We ran r2SCAN on AuAg<sub>2</sub>Sb (P3m1, No. 156) and found that its cell volume per atom is 20.0 A^3/atom. When K<sub>2</sub>MgF<sub>4</sub> (I4/mmm, No. 139) is calculated with r2SCAN (remark: without LO-TO splitting), the highest-frequency Γ mode without LO–TO splitting is 505 1/cm. When LiBaAs (P6<sub>3</sub>/mmc, No. 194) is calculated with PBEsol (remark: doubtful), the direction-averaged optical dielectric constant is 9.867 and the n<sub>∞</sub> (orientational average) is 3.141. We ran r2SCAN on W<sub>2</sub>NbC<sub>3</sub> (P-6m2, No. 187) and found that its stiffness matrix element C33 is 892.3 GPa, its stiffness matrix element C44 is 202.3 GPa, its directionally averaged bare plasma frequency is 3.990 eV, its in-plane Drude plasma frequency is 4.676 eV, its c-axis Drude plasma frequency is 2.005 eV and its ⟨ρλ⟩ (orientational average) is 14.51 10⁻¹⁶ Ω m². When O3-NaRhO<sub>2</sub> (R-3m, No. 166) (+3% biaxial strain in the (11-20) plane) is calculated with PBEsol, the bulk modulus B<sub>0</sub> is 107 GPa. We ran LAK on CdAu<sub>3</sub> (Pm-3m, No. 221) and found that its cell volume per atom is 19.8 A^3/atom. When CdAu3 (P4/mmm) is measured, the volume is 17.46 Å³/atom (diffraction). We ran LAK on A15 V<sub>3</sub>Sn and found that its cell volume per atom is 15.7 A^3/atom. In the lab, V3Sn (Pm-3n) shows a volume of 15.35 Å³/atom (diffraction). We ran PBEsol on VFe2In (Fm-3m) and found that its average Fermi velocity is 1.467 10⁵ m/s, its G<sub>Hill</sub> is 89.04 GPa, its Young's modulus (Voigt–Reuss–Hill average) is 234.8 GPa, its stiffness matrix element C11 is 336.4 GPa, its stiffness matrix element C12 is 155.5 GPa and its stiffness matrix element C44 is 88.12 GPa. We ran r2SCAN on L12 TaCo<sub>3</sub> (+1% uniaxial strain along [001]) and found that its density of states within about 0.2 eV of the Fermi energy is 0.691 states/eV per atom, its average Fermi velocity is 3.003 10⁵ m/s, its directionally averaged bare plasma frequency is 4.416 eV, its in-plane Drude plasma frequency is 4.391 eV, its c-axis Drude plasma frequency is 4.466 eV and its ⟨ρλ⟩ (orientational average) is 10.84 10⁻¹⁶ Ω m². When TiCrC<sub>2</sub> (R-3m, No. 166) is calculated with PBEsol, the stiffness matrix element C13 is 178.4 GPa, the stiffness matrix element C33 is 574.2 GPa, the stiffness matrix element C44 is 233.6 GPa, the isotropic Poisson ratio (VRH) is 0.222, the longitudinal sound speed in the polycrystalline material is 10.13 km/s and the transverse wave speed c<sub>T</sub> in a polycrystalline solid is 6.057 km/s. We ran PBEsol on delta′-LiAl<sub>3</sub> and found that its highest phonon frequency at q = 0 for the cell used in the calculation is 375.8 1/cm, its isotropic Poisson ratio (VRH) is 0.253, its longitudinal sound speed in the polycrystalline material is 7.268 km/s, its transverse wave speed c<sub>T</sub> in a polycrystalline solid is 4.177 km/s and its Debye temperature (elastic) is 548.5 K. We ran PBEsol on rock-salt TaC (Fm-3m) (at 5 GPa) and found that its bulk modulus B<sub>0</sub> is 368 GPa. Experimentally, TaC (Fm-3m) at ambient pressure has a bulk modulus of 330 GPa (298 K, isothermal). When wurtzite CdS (P63mc) (at 1 GPa) is calculated with Stillinger-Weber (force field), the cell volume per atom is 24.4 A^3/atom. In the lab, CdS (P63mc) at ambient pressure shows a volume of 25.12 Å³/atom (diffraction). We ran HSE03 on AlAs (aluminum arsenide) (+0.75% biaxial strain in the (110) plane) and found that its computed lowest direct band-gap energy E<sub>dir</sub> is 2.527 eV. In the lab, unstrained AlAs (zincblende, F-43m) shows a smallest direct gap of 3.14 eV (300 K, transmission). When KYS<sub>2</sub> (R-3m, No. 166) is calculated with GW (G0W0@PBEsol), the computed band gap is 3.71 eV. Experiment gives KYS2 (R-3m) an optical gap of 4.01 eV (at room temperature, from photoluminescence excitation spectra, on an Eu-doped single crystal). When hcp Ag (P63/mmc) (at 1.5 GPa) is calculated with SCC-DFTB (tight binding), the lowest zone-center optical phonon frequency (negative if imaginary) is 39.21 1/cm. We ran PBEsol on Ca<sub>3</sub>BN<sub>3</sub> (P4/mmm, No. 123) (-3.6% biaxial strain in the (001) plane, other dimensions held) and found that its average nearest-neighbor distance is 1.877 Å, its d<sub>min</sub>(N–first shell) is 1.346 Å and its maximum distance from N to its first-shell neighbors is 2.399 Å. We ran PBEsol on IrPd3 (Pm-3m) and found that its D<sub>calc</sub> is 14.80 g/cm³, its average nearest-neighbor distance is 2.727 Å, its lattice parameter a is 3.857 Å, its mean bond length at the Pd site for 12-fold coordination is 2.727 Å and its mean bond length at the Ir site for 12-fold coordination is 2.727 Å. We ran GLLB-SC on rocksalt strontium oxide (+0.5% biaxial strain in the (111) plane) (remark: doubtful) and found that its hole effective mass m<sub>h</sub>* harmonically averaged over directions is 1.177 m_e. When SrCd<sub>2</sub>Ga<sub>2</sub> (I4/mmm, No. 139) is calculated with PBEsol, the lowest zone-center optical phonon frequency (negative if imaginary) is 65.77 1/cm. We ran PET-OMAD-S (machine-learned potential) on InGaP<sub>2</sub> (P3m1, No. 156) (+3.6% uniaxial strain along [0001]) and found that its cell volume per atom is 23.2 A^3/atom. We ran PBEsol on InAl<sub>2</sub>P<sub>2</sub>As (I-4m2, No. 119) and found that its computed lowest direct band-gap energy E<sub>dir</sub> is 1.673 eV. When Ta<sub>3</sub>HfC<sub>4</sub> (I4/mmm, No. 139) is calculated with r2SCAN, the bulk modulus B<sub>0</sub> is 317 GPa. When CsZnPS4 (I-4) is calculated with PBE, the computed lowest direct band-gap energy E<sub>dir</sub> is 2.678 eV. We ran PET-OMAD-S (machine-learned potential) on CsBr<sub>2</sub>F (P4/mmm, No. 123) (+1% biaxial strain in the (001) plane) and found that its cell volume per atom is 33.0 A^3/atom. We ran LDA on Al<sub>3</sub>P<sub>2</sub>N (Imm2, No. 44) and found that its transverse wave speed c<sub>T</sub> in a polycrystalline solid is 4.806 km/s and its Debye temperature (elastic) is 630.6 K. When B2 ScZn is calculated with PBEsol, the lattice parameter a is 3.302 Å, the D<sub>calc</sub> is 5.088 g/cm³, the average nearest-neighbor distance is 2.860 Å and the mean bond length at the Zn site for 8-fold coordination is 2.860 Å. Experimentally, it has a = 3.35 Å (diffraction). We ran r2SCAN on LiAuGe (P63/mmc) and found that its ΔH<sub>f</sub> is -0.35 eV per atom. When hcp lutetium (at 2 GPa) is calculated with PBEsol, the cell volume per atom is 26.5 A^3/atom. Experimentally, Lu (P63/mmc) at ambient pressure has a volume of 29.50 Å³/atom (diffraction). When KF (Fm-3m) is calculated with PBE, the isotropic Poisson ratio (VRH) is 0.262, the longitudinal sound speed in the polycrystalline material is 4.645 km/s, the transverse wave speed c<sub>T</sub> in a polycrystalline solid is 2.636 km/s and the Debye temperature (elastic) is 322.1 K. When it is measured, the Poisson's ratio is 0.28, the longitudinal speed of sound is 4.63 km/s (NaCl structure, polycrystal, derived from elastic constants and density, VRH average), the transverse speed of sound is 2.59 km/s (at 298 K) and the Debye temperature is 336 K (measured at about half the Debye temperature). We ran PET-OMAD-S (machine-learned potential) on L12-ordered AgAu<sub>3</sub> and found that its bulk modulus B<sub>0</sub> is 145 GPa. When CaF2-type cobalt disilicide (+2% uniaxial strain along [110]) is calculated with PBEsol (remark: without LO-TO splitting), the highest-frequency Γ mode without LO–TO splitting is 350 1/cm.